formula; space group; functional; volume [Å³/atom]; measured
Th2PdN2; I4/mmm; DFT-r2SCAN; 20; -
L12 Ni3Ge; Pm-3m; DFT-PBE; 11; -
Ca2H2S3; R-3m; DFT-r2SCAN; 20; -
MgAl2S4; R-3m; DFT-r2SCAN; 21; MgAl2S4 (Pnma): volume = 19.10 Å³/atom (diffraction)